Simulation summary

HgTe (mercury telluride) (#216) | PET-OMat-S+D3(BJ) (machine-learned potential) | volume: 35.2 Å³/atom; vs measured: volume 33.70 Å³/atom (diffraction)
PdAuSn2 (P-3m1), (11-20) surface, 4.2 Å film | PBE | surface energy: 0.60 J/m2
fcc cobalt, (001) surface, slab thickness = 5.3 Å | PBE | mean distance to the nearest neighbour: 2.462 Å | distance between the film's outermost nuclei: 3.447 Å | shortest distance between two atoms: 2.462 Å
Hf2Pt2S7Se (P1), neutral Hf interstitial, 24-atom cell | r²SCAN+D3(BJ) | largest shift of a host atom: 1.804 Å
Sc2InN3 (C2/m), (100) surface, 9.6 Å film | PBE | ionization energy: 4.10 eV
HfSi2 (hafnium disilicide) (#70) | optB88-vdW | calculated band gap: 0.00 eV; vs measured: HfSi2 (Cmcm): band gap 0 eV (metallic, no gap)
Al2InB3As6 (#8) | WC (remark: doubtful: it includes the strain energy of another functional's geometry) | energy of formation: 0.06 eV/atom
ordered HgS0.5Te0.5 (#160), (11-20) surface, slab thickness = 4.4 Å | r2SCAN | ionization energy: 5.47 eV